First-principles data

Compound  Space group  System  measured  Functional  Remark  Result
GeLi2Zn  F-43m, cubic  In incorporated on the Zn sublattice (In_Zn), 1 of 8 replaced  -  rev-vdW-DF2  doubtful  average DOS within approximately ±0.4 eV of the Fermi level 0.159 states/eV per atom
zinc aluminate spinel  -  -  volume = 9.44 Å³/atom (diffraction)  LDA+U  -  atomic volume 9.2 Å³/atom
AgCl5Li4  I4/mmm, tetragonal  (100) surface plane, 7.5-Å-thick slab  -  LAK  -  electron affinity 2.91 eV
CMoNNb  P3m1, trigonal  -  -  DFT (PBEsol)  -  length of lattice vector a 2.939 Å; unit cell dimension c 5.466 Å
spinel Ni3O4  -  -  -  DFT (PBEsol)  -  ΔEf -0.89 eV per atom
Ag2O6SbTa  R-3, rhombohedral  -  -  MACE-MPA-0 (machine-learned potential)  -  polycrystalline shear modulus in the Voigt-Reuss-Hill approximation 72.15 GPa; E_Hill 187.9 GPa; largest normal-mode wavenumber at the simulation cell's Brillouin-zone center 771.6 1/cm; isotropic Poisson ratio (VRH) 0.302; longitudinal wave velocity of the polycrystalline aggregate 5.587 km s⁻¹; transverse acoustic velocity vT in polycrystalline form 2.976 km s⁻¹
In3GaO6  R3  -  -  GW (G0W0@PBEsol)  -  computed Eg 2.22 eV
AlIn2N5Sc2  C2/m, monoclinic  neutral N vacancy (V_N) (next to 2 In and 4 Sc), 30-atom host supercell, chemical potentials taken from the elemental phases  -  PET-OMat-S (machine-learned potential)  -  ΔEf 2.17 eV
AgBrClNa  R3m, rhombohedral  neutral Br on the Cl site (Br_Cl), 28-atom host supercell, chemical potentials taken from the elemental phases  -  PET-OMat-S (machine-learned potential)  -  ΔEf 0.42 eV
Hf2S2Se6TiZr  Cm, monoclinic  -  -  r2SCAN meta-GGA  doubtful: it includes the strain energy of another functional's geometry  ΔEf -1.56 eV per atom
AlAs3Ga2InSb  Cm, monoclinic  -  -  r2SCAN+SOC  doubtful: it includes the strain energy of another functional's geometry  formation energy referenced to the Cm phases of InGa3As3Sb and InAl3As3Sb 12.78 meV atom⁻¹
ordered InSe0.75S0.25  Pm, monoclinic  nanosheet, 1-layer-thick film  -  r2SCAN+D3(BJ)  -  mean nearest-neighbour (NN) spacing 2.600 Å; geometric thickness (center to center of the outermost atoms) 5.378 Å; length of lattice vector a 3.978 Å; b-axis lattice constant 6.885 Å